Q: What does r2SCAN give for Nb2Ru in P-3m1?
A: The near-Fermi-level density of states (DOS, window half-width ≈ 0.2 eV) is 0.433 states/eV per atom.

Task: estimate the SCAN+rVV10 result for K3SbTe4 in I-43m.
Answer: harmonic mean of the directional hole effective masses 0.848 m_e

Task: estimate the DD-RSH-CAM result for foordite (SnNb2O6) (-1.2% uniaxial deformation along [100]).
Answer: theoretical bandgap energy 2.81 eV
In experiments on unstrained SnNb2O6 (C2/c), the optical gap is 2.3 eV (powder, diffuse reflectance).

Task: estimate the r2SCAN+D3(BJ) result for MgCd2HgTe4 in P-42m (at a pressure of 4 GPa).
Answer: theoretical bandgap energy 1.35 eV

Q: What does PBEsol give for Mg2Cd2Hg2TeS5 in C2 (+1.5% uniaxial deformation along [010])?
A: The strain energy Es is 0.421 meV atom⁻¹ and the σ_uniaxial (tensile > 0) is 0.359 GPa.

Task: estimate the r2SCAN result for LaYMo2N6 in Pm (+2.4% uniaxial deformation along [001], cell otherwise fixed).
Answer: strain energy Es 4.547 meV atom⁻¹ and σ_uniaxial (tensile > 0) 3.710 GPa

Task: estimate the HSE06 result for Sc6SiGeC2 in Fm-3m (+0.8% biaxial strain in the (001) plane).
Answer: lowest zone-center optical phonon frequency (negative if imaginary) 84.62 cm^-1

Task: estimate the r2SCAN+D3(BJ) result for antifluorite Li2Te (under biaxial strain of -0.5% in the (001) plane) (remark: without LO-TO splitting).
Answer: highest Γ-point phonon frequency 319 cm^-1

Task: estimate the TM result for La2ScSnN in P4/mmm.
Answer: theoretical bandgap energy 0.00 eV

Q: What does vdW-DF3-opt2 give for delta-WN in P-6m2 (remark: without LO-TO splitting)?
A: The highest Γ-point phonon frequency is 478 cm^-1.

Task: estimate the PET-OMat-S (machine-learned potential) result for La2RuRhGe2 in P-4m2.
Answer: lowest zone-center optical phonon frequency (negative if imaginary) 91.07 cm^-1

Q: What does MACE-MPA-0 (machine-learned potential) give for MgHf2Ti in P4/mmm?
A: The E_f is 0.03 eV/atom.

Task: estimate the PBEsol result for Sr2PbO4 in I4/mmm.
Answer: cell volume per atom 16.1 A^3/atom
When Sr2PbO4 (Pbam) is measured, the volume is 15.47 Å³/atom (diffraction).

Q: What does HSE06 give for BSi2As in I-42d (remark: doubtful: it includes the strain energy of another functional's geometry)?
A: The E_f is -0.09 eV/atom.

Task: estimate the HSEsol result for ZnHgSe2 in Cm.
Answer: theoretical bandgap energy 0.78 eV

Task: estimate the PET-MAD-S 1.6+D3(BJ) (machine-learned potential) result for Fr3LaF6 in I4/m.
Answer: E_f -3.44 eV/atom